Computed values

Formula & Space group & Case & lab value & Theory & Remark & Volume [Å³/atom] \\
\hline
W3MoSe7Te & P3m1 & +2% uniaxial strain along [1-100] & - & GFN1-xTB (tight binding) & - & 19.3 \\
Ba3P & P63/mcm & at a pressure of 2 GPa & - & PBEsol & - & 42.9 \\
Fe10Re2Tb & Immm & - & - & PBE & - & 13.1 \\
KS2Y & R-3m & under uniaxial strain of +0.5% in the [11-20] direction & unstrained KS2Y (R-3m): volume = 25.54 Å³/atom (293 K, diffraction) & PBEsol & - & 25.1 \\
Fe3Ni3Pt2 & P4mm & under uniaxial strain of -4.5% in the [110] direction & - & PBEsol & - & 11.8 \\
AlAs2Ga3N2 & P3m1 & at a pressure of 2.5 GPa & - & PBE & - & 16.8 \\
CGe2Se6 & C222 & - & - & MACE-MPA-0 (machine-learned potential) & doubtful: it relaxed to a cell whose proportions differ from the given one's by over 8% & 32.9 \\
CoFePd & P3m1 & under uniaxial strain of -1% in the [0001] direction & - & PBEsol & - & 12.3 \\
MgPbSe2 & P3m1 & at a pressure of 2 GPa & - & LAK & - & 31.5 \\
InP & - & - & volume = 25.27 Å³/atom (diffraction) & PET-OMat-S+D3(BJ) (machine-learned potential) & - & 25.6 \\
orthorhombic Br2Ca & - & +2.4% equibiaxial strain in (100) & unstrained Br2Ca (Pnnm): volume = 32.74 Å³/atom (diffraction) & r2SCAN & - & 33.7 \\
CSi7Sn2 & P1 & +1.2% equibiaxial strain in (001) & - & r2SCAN & - & 20.5 \\
Pb3Si5 & Pmm2 & -1% equibiaxial strain in (001) & - & r2SCAN & - & 26.6 \\
AlAsNSb & P3m1 & - & - & PBE & - & 20.9 \\
BiLaMnO & P4/nmm & at a pressure of 4 GPa & - & r2SCAN & - & 21.2 \\
Cd3S3SeZn & P3m1 & - & - & PBE & - & 25.5 \\
AlO4Ta & Cmmm & - & AlO4Ta (C2/m): volume = 11.73 Å³/atom (diffraction) & MACE-MPA-0 (machine-learned potential) & - & 10.6 \\
CSi & Amm2 & - & CSi (R3m): volume = 10.33 Å³/atom (diffraction) & non-SCC DFTB (tight binding) & - & 11.3 \\
Y2ScAlN4 & R-3m & - & - & PBEsol & - & 12.0 \\
Mg2N4SiSn & I-4 & - & - & LDA & - & 11.9 \\
GeTi & F-43m & - & - & PW91 & - & 25.1 \\
rock-salt PbSe & Fm-3m & at 4 GPa & PbSe (Fm-3m) at ambient pressure: volume = 28.45 Å³/atom (120 K, diffraction) & r2SCAN+rVV10 & - & 27.2 \\
rock salt BaTe & - & under uniaxial strain of -1.5% in the [111] direction & unstrained BaTe (Fm-3m): volume = 42.62 Å³/atom (diffraction) & PET-OMat-S (machine-learned potential) & - & 44.3 \\
MgAlSe2I & P2/m & - & - & PBE+D3(BJ) & - & 26.7 \\
GeSi9 & Imm2 & - & - & PET-OMAD-S (machine-learned potential) & - & 20.3 \\
O4ScTa & Cmc21 & at a pressure of 3 GPa & - & PBE & - & 12.5 \\
Cd2SeTe & P3m1 & -1.5% equibiaxial strain in (0001) & - & bond-order (force field) & - & 30.1 \\
GeLi2PbSe4 & I-4 & - & - & PET-MAD-S 1.6 (machine-learned potential) & - & 27.9 \\
α-NaO3V & C2/c & +0.5% equibiaxial strain in (100) & unstrained NaO3V (Cc): volume = 13.74 Å³/atom (diffraction) & PBEsol & - & 14.2 \\
W3MoO12 & P4/mmm & +2.4% biaxial strain in the (110) plane & - & r2SCAN & - & 14.2 \\
Ge7Si5 & P3m1 & +1.5% equibiaxial strain in (10-10) & - & PET-OMAD-S (machine-learned potential) & - & 21.9 \\
zinc blende GaN & F-43m & at a pressure of 4 GPa & GaN (P63mc) at ambient pressure: volume = 11.52 Å³/atom (diffraction) & PBE+D3(BJ) & - & 11.4 \\